DFT results

Task: estimate the HSE06@PBE result for AlIn3P4 (space group P-43m).
Answer: calculated electronic band gap 2.0 eV
As measured, AlIn3P4 (alloy, P63mc) has a band gap of 2.05 eV (nanostructure, 300 K, cathodoluminescence).

Q: What does WC give for ordered PbSe₀.₅Te₀.₅ (space group R3̄m) ((0001) plane strained biaxially by +1%)?
A: The calculated electronic band gap is 0.5 eV.
Experiment gives unstrained PbSe0.5Te0.5 (alloy, Fm-3m) a band gap of 0.3 eV (300 K, optical gap).

Task: estimate the PBE0 result for wurtzite aluminum nitride (space group P6₃mc) (+1% strain applied along the [0001] axis).
Answer: calculated electronic band gap 6.3 eV
Measurements on unstrained AlN (wurtzite, P63mc) find a band gap of 6.2 eV (300 K, direct).

Task: estimate the HSE06@PBE result for silicon dioxide (space group I4̄).
Answer: calculated electronic band gap 7.4 eV
Experiment gives SiO2 (phase not stated) a band gap of 8.8 eV (approximate value).

Q: What does GW (G₀W₀@PBE) give for cubic strontium stannate?
A: The calculated electronic band gap is 3.0 eV.
Measurements on SrSnO3 (Pnma) find a band gap of 4.0 eV (approximate value).

Q: What does PBEsol give for ordered Hg₀.₅Cd₀.₅Se (space group P3m1) (applied [11̄00]–[0001] shear of +4.5%) (remark: doubtful: the gap is so narrow that the bands may be crossed or inverted)?
A: The calculated electronic band gap is 0.0 eV.

Q: What does HSE06@PBE give for 3R-molybdenum disulphide (+3.6% strain along [112̄0], no Poisson relaxation)?
A: The calculated electronic band gap is 1.1 eV.

Task: estimate the PBEsol result for gallium vanadate (space group Cmmm).
Answer: calculated electronic band gap 0.4 eV

Task: estimate the PBE result for ordered W₀.₅Mo₀.₅C (space group P6₃/mmc) ((0001) plane strained biaxially by +0.75%).
Answer: calculated electronic band gap 0.0 eV
Experiment gives unstrained W0.5Mo0.5C (hexagonal, P-6m2) a band gap of 0 eV (a metal, no gap).

Task: estimate the GLLB-SC result for AuAsSn₂O₆ (space group Pmm2).
Answer: calculated electronic band gap 1.6 eV

Task: estimate the HSE06 result for MgCaO₂ (space group Pmn2₁).
Answer: calculated electronic band gap 4.6 eV

Task: estimate the PBEsol result for NaRhPtBi (space group F4̄3m).
Answer: calculated electronic band gap 0.0 eV

Task: estimate the revPBE result for ordered Hf₀.₂₅Zr₀.₇₅N (space group P3̄m1).
Answer: calculated electronic band gap 0.0 eV

Q: What does r2SCAN give for PbZnHgTe3 (space group Imm2)?
A: The calculated electronic band gap is 0.7 eV.

Q: What does PBEsol give for Co₃Pd₃In₂Sn₂ (space group Pmm2) (in the Co₃Pd₃In₂Bi₂ lattice)?
A: The calculated electronic band gap is 0.0 eV.

Q: What does HSE06@PBE give for wurtzite GaP (space group P63mc)?
A: The calculated electronic band gap is 2.2 eV.
Experiment gives GaP (P63mc) a band gap of 2.19 eV (nanostructure, film, 10 K, photoluminescence excitation).

Task: estimate the MS2 result for PbSrZr2O6 (space group Cmmm).
Answer: calculated electronic band gap 3.2 eV

Q: What does HSE06@PBE give for GaAl3N4 (space group C2/m) (+2% biaxial strain in the (001) plane)?
A: The calculated electronic band gap is 3.7 eV.
As measured, Al0.75Ga0.25N (alloy, wurtzite, P63mc) has a band gap of 5.25 eV (film, 300 K, deep-UV photoluminescence).

Q: What does PBE give for Hf2SnSiO8 (space group Cmm2) (+1.5% biaxial strain in the (010) plane)?
A: The calculated electronic band gap is 2.5 eV.

Task: estimate the GW (G₀W₀@PBE) result for ordered WS₀.₅Se₀.₅Te (space group P3m1).
Answer: calculated electronic band gap 0.8 eV

Task: estimate the r²SCAN0 result for ScInGa₂O₆ (space group R3).
Answer: calculated electronic band gap 5.3 eV

Task: estimate the optB88-vdW result for TiWTe8 (space group P422).
Answer: calculated electronic band gap 0.0 eV

Task: estimate the LDA result for Mg2SnGeO6 (space group R3).
Answer: calculated electronic band gap 3.4 eV

Q: What does HSE06@PBE give for Ge13Si3 (space group Cm) (-1.5% uniaxial strain along [010], other dimensions held)?
A: The calculated electronic band gap is 0.7 eV.

Q: What does HSE06@PBE give for Cd2SnO4 (space group Imma) (on the lattice of Zn2SnO4)?
A: The calculated electronic band gap is 2.4 eV.

Task: estimate the HSE06@PBE result for clinopyroxene magnesium metagermanate.
Answer: calculated electronic band gap 4.2 eV
Experimentally, MgGeO3 (Pbca) has an optical gap of 5.68 eV (polycrystal, 295 K, diffuse reflectance).

Q: What does vdW-DF2 give for AlCu (space group P6̄m2)?
A: The calculated electronic band gap is 0.0 eV.
Experimentally, AlCu (C2/m) has a band gap of 0 eV (metallic, no gap).

Q: What does PBEsol give for Re₂Cr (space group P3̄m1) ((101̄0) plane strained biaxially by +2.4%)?
A: The calculated electronic band gap is 0.0 eV.

Q: What does HSE06@PBE give for CsSrBr3 (space group Cm) (on the lattice of CsSrI3) (remark: doubtful: the cells may differ in a second way, such as a distortion that only some of them made, so their differences needn't come from the stated change)?
A: The calculated electronic band gap is 5.0 eV.

Task: estimate the PBE result for Hf3Zr2C5 (space group R-3m) (-1% uniaxial strain along [0001]).
Answer: calculated electronic band gap 0.0 eV

Q: What does PBE0@PBE give for GaAsP₂Se₆ (space group P2₁) ((100) plane strained biaxially by -1%)?
A: The calculated electronic band gap is 1.6 eV.

Q: What does LDA give for rock-salt InN (space group Fm-3m) (started as Cmcm)?
A: The calculated electronic band gap is 0.2 eV.
In experiments on InN (P63mc), the band gap is 0.7 eV (approximate).